KInS2 (P41212)
functional: r²SCAN
density: 3.19 g/cm³
energy above competing phases: 42 meV/atom
cohesive energy: 3.40 eV/atom

Ca<sub>5</sub>Ru (I4/m, #87)
functional: r²SCAN+rVV10
density: 2.34 g/cm³
energy above competing phases: 103 meV/atom
cohesive energy: 2.86 eV/atom
states at Fermi level: 0.77 per eV per atom

GdRe<sub>2</sub> (P6<sub>3</sub>/mmc, #194)
functional: r²SCAN
volume: 19 Å³ per atom

BaCaP2Se6 (P21)
functional: HSEsol
net moment: 0.0 μB per atom

KCuF<sub>4</sub> (C2/m, #12)
functional: r²SCAN
density: 3.46 g/cm³
cohesive energy: 3.54 eV/atom

YHBr<sub>2</sub> (P6<sub>3</sub>/mmc, #194)
functional: HSE06+D3
energy of formation: -1.8 eV per atom

AgPb<sub>2</sub>ReO<sub>6</sub> (P-1, #2)
functional: r²SCAN
net moment: 0.0 μB per atom

Rb₃CeF₆ (#225)
functional: r²SCAN
energy of formation: -3.4 eV per atom

CsB<sub>3</sub>S<sub>5</sub> (C2, #5)
functional: PBE
volume: 25 Å³ per atom

NaV<sub>2</sub>Cl<sub>6</sub> (R3, #146)
functional: r²SCAN+U
energy of formation: -1.6 eV per atom

NaCu<sub>4</sub>Sb<sub>2</sub> (R-3m, #166)
functional: r²SCAN
density: 6.55 g/cm³
energy above competing phases: 7 meV/atom
cohesive energy: 3.23 eV/atom
states at Fermi level: 0.24 per eV per atom

titanium dioxide (TiO<sub>2</sub>) (Cmce, #64)
functional: r²SCANh
energy of formation: -3.3 eV per atom
measured: TiO2 (phase not stated): formation enthalpy = -944.7 kJ/mol (298 K)

Fe<sub>2</sub>SiO<sub>6</sub> (P4<sub>2</sub>/mnm, #136)
functional: r²SCAN+U
energy of formation: -1.8 eV per atom

iron tetrapolyvanadate (Fe<sub>2</sub>V<sub>4</sub>O<sub>13</sub>) (P2/m, #10)
functional: PET-OMat, harmonic, on a structure that the potential relaxed and DFT didn't
lowest optical phonon at Γ (negative if imaginary) by a learned potential: -35 cm⁻¹
highest phonon at Γ without the LO shift by a learned potential: 994 cm⁻¹
lowest phonon among the waves that double the cell (negative if imaginary) by a learned potential: -39 cm⁻¹
most imaginary phonon (negative, or 0 if there is none) by a learned potential: -39 cm⁻¹
top of the phonon spectrum by a learned potential: 1037 cm⁻¹

Lu2GeMoO8 (I-4)
functional: r²SCAN
energy of formation: -2.9 eV per atom

Ca<sub>7</sub>Hg<sub>3</sub>N<sub>2</sub> (Cmmm, #65)
functional: r²SCAN
volume: 24 Å³ per atom

CsPbSb (Imm2, #44)
functional: r²SCAN+rVV10
volume: 41 Å³ per atom

BaCuVSe<sub>4</sub> (Ama2, #40)
functional: HSE06
calculated least direct gap: 1.44 eV

SmRh5 (F-43m)
functional: PBE
energy of formation: -0.1 eV per atom

vacancy-ordered double perovskite rubidium hexabromopalladate
functional: HSEsol
volume: 31 Å³ per atom
measured: volume = 27.94 Å³/atom (diffraction)

K<sub>2</sub>CuAuCl<sub>6</sub> (P2<sub>1</sub>/c, #14)
functional: HSE06
calculated band gap: 0.7 eV

TaIr<sub>4</sub>Cu<sub>5</sub> (P4/mmm, #123)
functional: PBE
volume: 14 Å³ per atom

MnO2 (Fd-3m)
functional: r²SCAN
share of O p in the valence edge: 71 %

MnNi<sub>6</sub>Ge (P4/mmm, #123)
functional: r²SCAN+rVV10
volume: 11 Å³ per atom

NbMoO<sub>5</sub>Br (Cm, #8)
functional: HSE06
calculated least direct gap: 2.81 eV

Rb<sub>2</sub>NaBiCl<sub>6</sub> (Fm-3m, #225)
functional: HSEsol
volume: 31 Å³ per atom

Sr2NiRhO6 (Fm-3m)
functional: r²SCAN
density: 6.05 g/cm³
energy above competing phases: 68 meV/atom
cohesive energy: 4.91 eV/atom

TaNiSi (Pnma)
functional: r²SCAN
calculated band gap: 0.0 eV

tavorite lithium iron hydroxyphosphate
functional: r²SCAN
volume: 10 Å³ per atom
measured: volume = 9.71 Å³/atom (293 K, diffraction)

NaGe<sub>2</sub>N<sub>3</sub> (Imm2, #44)
functional: r²SCAN
volume: 12 Å³ per atom

iron(II,III) oxide (Fe<sub>3</sub>O<sub>4</sub>) (Imma, #74)
functional: r²SCANh
calculated band gap: 0.0 eV

double perovskite Cs<sub>2</sub>BiInBr<sub>6</sub> (Fm-3m, #225)
functional: r²SCAN+rVV10
net moment: 0.0 μB per atom